* NbAs (niobium arsenide) [I4<sub>1</sub>md]: optB88-vdW compression modulus 156 GPa [experiment: bulk modulus 179.6 GPa (tetragonal, powder, 300 K, high-pressure XRD)]
* TiZnCu<sub>2</sub>S<sub>4</sub> [I-42m, tetragonal]: vdW-DF-cx compression modulus 87 GPa
* ordered InP<sub>0.875</sub>Sb<sub>0.125</sub> [Cm]: PET-OMat-S (machine-learned potential) compression modulus 53 GPa
* SrCdF<sub>4</sub> (strontium cadmium fluoride) [R-3m]: PBEsol compression modulus 89 GPa
* SnBiBr (tin bismuth bromide) [P3m1]: rVV10 compression modulus 30 GPa
* intermetallic Ag<sub>2</sub>Sn<sub>3</sub> [P-3m1]: PET-OMat-S (machine-learned potential) (remark: doubtful: it relaxed to a cell whose proportions differ from the given one's by over 8%) compression modulus 47 GPa
* beta-NiMn, on the lattice of NiAl: PBEsol compression modulus 183 GPa
* NaCuCr<sub>2</sub>F<sub>8</sub> (sodium copper chromium fluoride) [Immm]: PET-OMat-S (machine-learned potential) compression modulus 52 GPa
* In<sub>2</sub>Ga<sub>3</sub>AlAs<sub>6</sub> (indium gallium aluminum arsenide) [P3m1]: SevenNet-0 (machine-learned potential) compression modulus 50 GPa
* ZnSe (zinc selenide), on the lattice of ZnS: PET-OMAD-S (machine-learned potential) compression modulus 123 GPa [experiment: unstrained ZnSe (zincblende, F-43m): bulk modulus 60 GPa]
* RuCoNi<sub>2</sub>Si<sub>8</sub> (ruthenium cobalt nickel silicide) [R-3m]: MACE-MPA-0 (machine-learned potential) compression modulus 168 GPa
* Ni3Au3Sn2 [Pm]: PET-OMat-S (machine-learned potential) compression modulus 116 GPa
* SiFe<sub>2</sub>Al [Fm-3m]: PET-OMat-S (machine-learned potential) compression modulus 206 GPa
* WNbS<sub>3</sub>Se [P3m1]: GFN1-xTB (tight binding) compression modulus 54 GPa
* InAl<sub>2</sub>As<sub>2</sub>Sb [Imm2]: PBEsol compression modulus 60 GPa
* CrZrN<sub>2</sub> (chromium zirconium nitride) [P4/mmm]: PET-OMat-S (machine-learned potential) compression modulus 202 GPa
* intermetallic MnFeNi<sub>2</sub> [Pmm2]: MEAM (force field) compression modulus 171 GPa
* ordered Mg<sub>0.5</sub>Zn<sub>0.5</sub>O [R-3m]: rigid-ion Morse (force field) compression modulus 179 GPa
* wurtzite SiGe [P63mc]: PBEsol compression modulus 81 GPa
* Cu [Fm-3m]: PBE compression modulus 140 GPa [experiment: bulk modulus 140 GPa (293 K, soft)]
* KC (potassium carbide) [Immm]: PBEsol compression modulus 22 GPa
* ordered YTa<sub>0.5</sub>Nb<sub>0.5</sub>O<sub>4</sub> [C2]: SevenNet-l3i5 (machine-learned potential) compression modulus 138 GPa
* intermetallic Zr<sub>2</sub>FeAu<sub>3</sub> [R-3m]: PET-OMat-S (machine-learned potential) compression modulus 139 GPa
* α-Sn: r2SCAN compression modulus 43 GPa [experiment: bulk modulus 42.5 GPa (semiconducting form)]